DFT results

TaWS2Se2 in No. 156 by PBE+D3(BJ) → D_calc 8.408 g/cm^3, mean NN distance 2.479 Å, lattice parameter a 3.290 Å, lattice parameter c 24.73 Å, mean bond length between the W site and its 6 nearest neighbours 2.486 Å
Ag2PdBr4 in No. 123 by PBE → E_f -0.3 eV per atom
O3-NaCoO2 in R-3m, +3% uniaxial strain along [1-100] by PET-MAD-S 1.6+D3(BJ) (machine-learned potential) → strain energy 7.241 meV per atom, σ (uniaxial, tension positive) 8.591 GPa
ordered Si0.5Sn0.5O2 in No. 65 by RPBE → atomic volume 10 Å3/atom
MgTaNbO6 in P-421m, -2.4% uniaxial strain along [001] by r2SCAN → strain energy 7.150 meV per atom, σ (uniaxial, tension positive) -8.496 GPa
LaHg in No. 221, on the lattice of LaZn by PBEsol (remark: without LO-TO splitting) → highest optical phonon frequency at Γ 108 cm-1
ReO3-type FeF3 in No. 221, +0.8% biaxial strain in the (001) plane by LDA → magnetic moment 1.2 μB per atom
ordered Sb0.5As2.5Ga2 in No. 82 by PET-OMat-S+D3(BJ) (machine-learned potential) (remark: doubtful: the cell is unstable against strain in DFT) → elastic modulus C11 62.19 GPa, elastic modulus C12 51.14 GPa, elastic modulus C13 48.07 GPa, elastic modulus C33 79.69 GPa, elastic modulus C44 -1.26 GPa
Cs2TaNbO6 in No. 225 by PBEsol → ν (Hill average) 0.232, longitudinal wave speed cL in a polycrystal 6.750 km/s, speed of sound (shear waves, polycrystal) 3.990 km/s, Debye temperature ΘD from the average sound velocity 549.1 K
NbSbO5 in No. 9 by PBE → lattice parameter a 13.08 Å, lattice parameter b 4.882 Å, lattice parameter c 5.509 Å, D_calc 5.710 g/cm^3, mean NN distance 1.924 Å, ∠(a, c) of the conventional cell 103.0 °
Cu2InAlO4 in No. 164 by PBE (remark: doubtful) → directionally averaged hole effective mass (harmonic mean) 3.428 mₑ
Zn2InAl3O8 in R-3m, at 4 GPa by r2SCAN → lattice parameter a 5.745 Å, lattice parameter c 14.75 Å, D_calc 5.371 g/cm^3, mean NN distance 1.932 Å, min. Zn–1NN distance 1.958 Å, d_max from Zn to its first coordination shell 2.022 Å
ordered PbGe0.5Si2.5 in No. 8 by MACE-MPA-0 (machine-learned potential) (remark: without LO-TO splitting) → highest optical phonon frequency at Γ 367 cm-1
cubic TiO2 in No. 225 by PBE+U (remark: doubtful: it includes the strain energy of another functional's geometry) → energy relative to the rutile phase 257.8 meV per atom
Te in P4/mmm by PBEsol → lattice parameter a 3.148 Å, lattice parameter c 3.127 Å, D_calc 6.838 g/cm^3, mean NN distance 3.127 Å [experiment: Te (hexagonal-rhombohedral, metallic, P3121): density 6.24 g/cm³]
altaite (PbTe), +1.5% uniaxial strain along [001] by revTPSS (remark: without LO-TO splitting) → highest optical phonon frequency at Γ 48 cm-1 [experiment: unstrained PbTe (Fm-3m): highest zone-centre phonon 31.69 cm⁻¹ (300 K, zone-centre TO phonon)]